Calculated properties

formula	symmetry	case	method	remark	ω_max(Γ) [cm^-1]	lab value
moncheite (PtTe2)	-	-1% axial strain in the [11-20] direction	PBEsol	doubtful: it relaxed to a cell whose proportions differ from the given one's by over 8%; without LO-TO splitting	172	-
O3PbZr	P2_1/m	-	r2SCAN	without LO-TO splitting	651	-
Li2InGaSe2Te2	C2	-	PET-OMat-S (machine-learned potential)	without LO-TO splitting	317	-
B20 CoSi	-	-2.4% axial strain in the [110] direction	r2SCAN	without LO-TO splitting	458	unstrained CoSi (P213): highest zone-centre phonon 420 cm⁻¹ (single crystal, infrared reflectivity)
InSiTe4TlZn	I222	+1% axial strain in the [100] direction	r2SCAN	without LO-TO splitting	345	-
InGa3P2Sb2	Pm	-1.5% uniaxial strain along [100]	r2SCAN	without LO-TO splitting	339	-
Mn7Ir	I4/mmm	-	r2SCAN	doubtful; without LO-TO splitting	251	-
Al3Ca3IrSi2	P-62m	-	PBEsol	without LO-TO splitting	348	-
Li3TaS4	P-43m	-	PET-OMat-S (machine-learned potential)	without LO-TO splitting	444	-
Au3SSe3V	R3m	with the lattice vectors of Ag3VSSe3	HSE06	without LO-TO splitting	386	-
TiGe2	P6222	-	SevenNet-0 (machine-learned potential)	without LO-TO splitting	238	-
Co2LaZr	P4/mmm	-	HSE06	without LO-TO splitting	205	-
InMg2Sr	F-43m	-	HISS	without LO-TO splitting	192	-
Ag8CoCu	Cmmm	-	PET-OMat-S (machine-learned potential)	not the ground state; without LO-TO splitting	189	-
Pt3V	Pm-3m	+1.5% axial strain in the [001] direction	HISS	without LO-TO splitting	213	-
CS2	Cmce	under an applied pressure of 6 GPa	r2SCAN+D3(BJ)	without LO-TO splitting	1581	CS2 (Cmce) at ambient pressure: highest zone-centre phonon 1530 cm⁻¹ (ATR infrared)
Cd2Be2S3Se	R3m	-1% uniaxial strain along [1-100]	r2SCAN	without LO-TO splitting	615	-
CdZn3S2Se2	R3m	-	MACE-MPA-0+D3(BJ) (machine-learned potential)	without LO-TO splitting	320	-
CsScSTe	R3m	-	PBEsol	without LO-TO splitting	279	-
LiAlI4	I-4	-0.5% biaxial strain in the (100) plane	r2SCAN	without LO-TO splitting	336	-
O2Zr	Pbca	with the lattice vectors of SnO2	PBEsol	without LO-TO splitting	818	unstrained O2Zr (monoclinic, P21/c): highest zone-centre phonon 757 cm⁻¹ (highest Raman-active mode, Raman spectroscopy)
Ag2LiPdZr8	I4/mmm	shear strain of +3% between the [100] and [001] directions	PET-OMat-S (machine-learned potential)	without LO-TO splitting	388	-
BaO6PbS	P312	with the lattice vectors of RaPbSO6	PET-MAD-S 1.6 (machine-learned potential)	without LO-TO splitting	688	-
SrCuGe	P63/mmc	+0.8% biaxial strain in the (11-20) plane	PBEsol	without LO-TO splitting	228	-